{"compound": "NbO₂", "space_group": "Pbca, No. 61", "method": "PET-OMAD-S (machine-learned potential)", "mean atomic volume [Å³ per atom]": 11.6, "lab value": "NbO2 (I41/a): volume = 11.72 Å³/atom (diffraction)"}
{"compound": "SnCo₂Pt₅", "space_group": "I4/mmm, No. 139", "method": "DFT (PBEsol)", "mean atomic volume [Å³ per atom]": 14.5}
{"compound": "SiTe", "space_group": "Cmc2₁, No. 36", "system": "started as P21", "method": "rev-vdW-DF2", "B0 [GPa]": 28}
{"compound": "Zn₂SnMgO₄", "space_group": "Pmm2, No. 25", "method": "r2SCAN meta-GGA", "formation energy [eV per atom]": -1.80}
{"compound": "Mo₆Ta₂Ti", "space_group": "P-31m, No. 162", "method": "EAM (force field)", "VRH shear modulus G [GPa]": 97.65, "Young's modulus (Voigt–Reuss–Hill average) [GPa]": 255.7, "C11 [GPa]": 358.2, "C12 [GPa]": 155.9, "C13 [GPa]": 153.6, "C33 [GPa]": 368.4}
{"compound": "CrMgF₅", "space_group": "C2/c, No. 15", "system": "spins up-up-down-down", "method": "WC", "largest local spin magnetic moment μ_spin [μB]": 2.316, "relative energy (ferromagnetic start = 0) [meV per Cr atom]": 1.864}
{"compound": "Pb₂Cu₂Mg₃P₄", "space_group": "P-3m1, No. 164", "method": "HSE06 hybrid DFT", "remark": "doubtful: it includes the strain energy of another functional's geometry", "formation energy [eV per atom]": -0.34}
{"compound": "ZrSnSe2S2", "space_group": "P-4", "system": "at 6 GPa", "method": "r2SCAN meta-GGA", "remark": "doubtful", "direction-averaged hole mass mh (harmonic mean) [m_0]": 0.843}
{"compound": "NaBrF₂", "space_group": "R-3m, No. 166", "system": "at 10 GPa", "method": "HSE06 hybrid DFT", "electron effective mass [m_0]": 0.71}
{"compound": "Sn₄InSr", "space_group": "Immm, No. 71", "method": "DFT (PBEsol)", "mean atomic volume [Å³ per atom]": 28.3}
{"compound": "L12 NbCo3", "space_group": "Pm-3m", "system": "-0.8% uniaxial strain along [001]", "method": "PET-MAD-S 1.6 (machine-learned potential)", "mean atomic volume [Å³ per atom]": 11.7}
{"compound": "VCo3Pd2", "space_group": "C2/m", "method": "r2SCAN meta-GGA", "remark": "doubtful", "DOS near EF (about ±0.2 eV) [states/eV per atom]": 0.798, "spin polarisation near the Fermi level [%]": -57.48, "largest local spin magnetic moment μ_spin [μB]": 1.795}